DFT results

tetragonal ZrInAl₂ [I4̄m2, no. 119], (100)-oriented surface, 4.0 Å film by hybrid DFT (HSE06) → calculated E_gap 0.00 eV
orthorhombic Mg₂Zn₃S₄Se [Imm2, no. 44], neutral S vacancy (site 4 of 4), 30-atom cell, from the pure elements by hybrid DFT (HSE06) (remark: doubtful: it includes the strain energy of another functional's geometry) → energy of formation 3.95 eV
tetragonal Mg₃AgCu₂ [P4/mmm, no. 123] by DFT-PBEsol → calculated E_gap 0.00 eV
tetragonal Mg₃MnO₄ [I4/mmm, no. 139], (100)-oriented surface, 4.3 Å film by DFT (r2SCAN) (remark: not the ground state) → ionization potential (IP) 2.86 eV
Sc5Al3 [P4/mmm], (110) surface, 6.6 Å film by hybrid DFT (HSE06) → electronic density of states near the Fermi level (within about 0.2 eV) 0.807 states/eV per atom
Ti2SnN [P63/mmc], As substituting for Sn, 1 in 8 by r2SCAN+SOC (remark: doubtful) → substitution energy E_sub -0.31 eV
tetragonal Ca₂CoNiO₂ [I4̄2m, no. 121] by BLYP → electronic density of states near the Fermi level (within about 0.4 eV) 0.460 states/eV per atom, spin polarization near the Fermi level -83.60 %, highest spin magnetic moment among all atomic sites 0.920 Bohr magnetons
tetragonal La₂Ni₄AgP₃ [P4̄m2, no. 115], neutral La vacancy, 30-atom cell by BEEF-vdW → electronic density of states near the Fermi level (within about 0.4 eV) 0.597 states/eV per atom
MgAg8Sn2 [C2/m] by hybrid DFT (HSE06) → calculated E_gap 0.00 eV
tetragonal Cs₂SnCl₂At₂ [I4/mmm, no. 139] by DFT (r2SCAN) → lattice parameter a 5.649 Å, cell parameter along the c axis 19.39 Å
tetragonal RhPd₈ [I4/mmm, no. 139] by DFT-PBEsol → wavenumber of the lowest-lying optical phonon at the Brillouin zone centre (negative if imaginary) 124.9 cm^-1
FeCoSn4 [I422], neutral Sn vacancy, 24-atom cell, from the pure elements by BEEF-vdW (remark: doubtful: it includes the strain energy of another functional's geometry) → energy of formation 0.89 eV
tetragonal Mg₃BN₃ [P4/mmm, no. 123], (110)-oriented surface, 4.4 Å film by TPSS (remark: doubtful: it includes the strain energy of another functional's geometry) → surface energy 0.75 J/m²
MgZn3S2Te2 [Pm] by hybrid DFT (HSE06) → calculated E_gap 1.68 eV
rhombohedral CsMgH₃ [R3̄m, no. 166], O dopant on a H site (site 1 of 2), 11.1% O by revTPSS → cell spin magnetic moment 1 Bohr magnetons, highest spin magnetic moment among all atomic sites 0.320 Bohr magnetons
orthorhombic CoGa₂Al₆ [Immm, no. 71], (110)-oriented surface, 13.5 Å film by DFT (LDA) (remark: doubtful: it includes the strain energy of another functional's geometry) → surface energy 1.07 J/m²
hexagonal PdSn [P6₃/mmc, no. 194], (112̄0)-oriented surface, 8.1 Å film by DFT (r2SCAN) (remark: doubtful) → electronic density of states near the Fermi level (within about 0.2 eV) 0.516 states/eV per atom
Ga6Al2AsSb7 [P3m1], neutral Ga vacancy (site 5 of 6), 48-atom cell by DFT (r2SCAN) (remark: doubtful: the moment doesn't fit the electron count, so bands are partly filled on this k-mesh) → cell spin magnetic moment 0.863 Bohr magnetons, highest spin magnetic moment among all atomic sites 0.224 Bohr magnetons
A15 Nb₃Pb [Pm3̄n, no. 223] by DFT (r2SCAN) → cell volume per atom 19.1 A^3/atom [experimental value: volume 18.30 Å³/atom (diffraction)]
monoclinic InAlSb₂ [Pm, no. 6], neutral Al self-interstitial, 48-atom cell, from the pure elements by hybrid DFT (HSE06) (remark: doubtful: it includes the strain energy of another functional's geometry) → energy of formation 2.30 eV
trigonal Au₄Ga₃Sn₃ [P3m1, no. 156], neutral Au vacancy (site 4 of 4), 40-atom cell, from the pure elements by vdW-DF2 (remark: doubtful: it includes the strain energy of another functional's geometry) → energy of formation -0.74 eV
hexagonal NaBeP [P6̄m2, no. 187], (112̄0)-oriented surface, 14.6 Å film by SCAN (remark: doubtful: it includes the strain energy of another functional's geometry) → surface energy 1.00 J/m²
monoclinic Y₃Sc₃In₂N₈ [P2/m, no. 10], neutral In vacancy (site 2 of 2), 32-atom cell, from the pure elements by hybrid DFT (HSE06) (remark: doubtful: it includes the strain energy of another functional's geometry) → energy of formation 6.75 eV
monoclinic CaV₂O₆ [C2/m, no. 12], Pb dopant on a vanadium site, 1 in 6 by DFT (r2SCAN) → cell spin magnetic moment 1 Bohr magnetons, highest spin magnetic moment among all atomic sites 0.876 Bohr magnetons
tetragonal AgCu₄ [P4/mmm, no. 123], (110)-oriented surface, 7.6 Å film by DFT (r2SCAN) → mean nearest-neighbour (NN) spacing 2.487 Å, slab thickness between the outermost nuclei 6.096 Å, smallest interatomic separation 2.407 Å
monoclinic Y₂CrMoCSi₂ [Cm, no. 8], (010)-oriented surface, 7.4 Å film by DFT (r2SCAN) → electron work function 3.82 eV
tetragonal Sc₂ZrCo₃ [P4/mmm, no. 123], (101)-oriented surface, 11.8 Å film by hybrid DFT (HSE06) → electronic density of states near the Fermi level (within about 0.2 eV) 0.352 states/eV per atom, spin polarization near the Fermi level 25.72 %, highest spin magnetic moment among all atomic sites 1.641 Bohr magnetons
hexagonal AgCuO₂ [P6₃/mmc, no. 194] by r2SCAN+rVV10 → electronic density of states near the Fermi level (within about 0.4 eV) 0.208 states/eV per atom, spin polarization near the Fermi level 42.83 %, highest spin magnetic moment among all atomic sites 0.981 Bohr magnetons
monoclinic In₃Ga₃P₂Sb₄ [Cm, no. 8], Si dopant on an In site (site 3 of 3), 1 in 9 by hybrid DFT (HSE06) → electronic density of states near the Fermi level (within about 0.4 eV) 0.103 states/eV per atom
tetragonal TiTaGe [I4/mmm, no. 139], neutral Ta vacancy, 30-atom cell, from the pure elements by r2SCAN+SOC (remark: doubtful: it includes the strain energy of another functional's geometry) → energy of formation 1.38 eV
cubic CaTiF₆ [Fm3̄m, no. 225], (001)-oriented surface, 4.1 Å film by DFT (LDA) → calculated E_gap 4.66 eV
trigonal MgLaAu₂Zn₂ [P3̄m1, no. 164], (112̄0)-oriented surface, 4.5 Å film by DFT-PBEsol → electron work function 4.04 eV